DFT results

TiBiFe2O6 (R3), at a pressure of 3 GPa | LAK | magnetic moment per atom 0.00 μ_B/atom
NbMoS4 (P-3m1), (0001)-plane biaxial strain: +0.8% | optB88-vdW (remark: doubtful: the average over energy may be far from the value at the Fermi level itself, and can even change the other way) | electronic density of states near the Fermi level (within about 0.4 eV) 0.360 states/eV per atom
Al (P6/mmm) | EAM (force field) | V/N 17.0 Å³/atom [measured: Al (Fm-3m): volume 16.60 Å³/atom (diffraction)]
Mo3ReS8 (Imm2) | DFT-r2SCAN | electronic density of states near the Fermi level (within about 0.4 eV) 0.231 states/eV per atom
Cu3S2 (P4mm) | DFT-r2SCAN | electronic density of states near the Fermi level (within about 0.2 eV) 0.640 states/eV per atom
LiPtInGa (F-43m) | PET-OMAD-S (machine-learned potential) | longitudinal sound velocity vl (polycrystalline) 3.534 km s⁻¹ | polycrystalline transverse sound velocity 1.347 km s⁻¹ | elastic-constant Debye temperature TD 181.5 K
Ga3AlO6 (Cm), +1.5% shear deformation between [100] and [010] | HSE06@PBE | computed bandgap energy 4.15 eV [measured: Al0.5Ga1.5O3 (alloy, monoclinic beta, C2/m): band gap 5.15 eV (film, XPS energy loss onset)]
Ca3GdCoO6 (R-3c) | PBE+U | maximum local spin moment 6.840 μB
AuZn2Ga2 (Ccc2), (010)-plane biaxial strain: -1% | DFT-PBE | maximum distance from Zn to its first-shell neighbors 3.068 Å
delta′-Ti2N (I41/amd), -0.5% biaxial strain in the (100) plane | DFT-PBEsol | electronic density of states near the Fermi level (within about 0.2 eV) 0.424 states/eV per atom | strain energy per atom 1.016 meV atom⁻¹ | mean in-plane stress (negative in compression) -2.021 GPa
L10 PdNi (P4/mmm) | DFT-r2SCAN | single-crystal elastic constant C12 138.9 GPa | single-crystal elastic constant C13 169.1 GPa | single-crystal elastic constant C33 236.4 GPa | single-crystal elastic constant C44 119.1 GPa | maximum local spin moment 0.927 μB | Poisson's ratio (Hill) 0.327
LaRu3GeSi (P63/mmc) | DFT-PBEsol | V/N 16.7 Å³/atom
PtNiS2 (Pmmm), +3% biaxial (001) strain at constant perpendicular cell length | DFT-PBE | strain energy per atom 21.04 meV atom⁻¹ | mean in-plane stress (negative in compression) 5.850 GPa
CaMg2PBi (P3m1) | DFT-PBEsol (remark: doubtful) | electron band mass 0.36 m_e
PtAg (P-6m2), uniaxial strain ε = +2.25% along [0001] | WC | computed bandgap energy 0.00 eV
wurtzite MnSe | PBE0 (remark: not the ground state) | computed bandgap energy 2.38 eV [measured: MnSe (P63mc): band gap 3.5 eV (nanostructure, optical gap)]
SiSn (P63mc) | DFT (LDA) | V/N 26.2 Å³/atom
CoCu3 (Cmmm) | revPBE | magnetic moment per atom 0.37 μ_B/atom
NiCu (Cmmm) | DFT-PBE | V/N 11.4 Å³/atom
Mg2ZnO3 (P-6m2), (0001)-plane biaxial strain: +0.5% | DFT-r2SCAN | length of lattice vector a 3.493 Å | c 12.66 Å | ρ_calc 4.021 g cm⁻³ | mean NN distance 2.017 Å | minimum distance from Mg to its nearest neighbors 2.017 Å | maximum distance from Mg to its first-shell neighbors 2.121 Å
Cu3TeS3Cl (R3m), -2.4% biaxial strain in the (10-10) plane | LAK (remark: doubtful) | hole conductivity effective mass (directional harmonic mean) 0.810 m_e
high tridymite (SiO2) | PET-OMat-S (machine-learned potential) | V/N 17.3 Å³/atom [measured: volume 15.23 Å³/atom (diffraction)]
alpha-LiBi | DFT (LDA) (remark: without LO-TO splitting) | highest Γ-point phonon frequency 269 cm^-1
LaSc2N3 (P-3m1) | MACE-MPA-0 (machine-learned potential) (remark: without LO-TO splitting) | highest Γ-point phonon frequency 581 cm^-1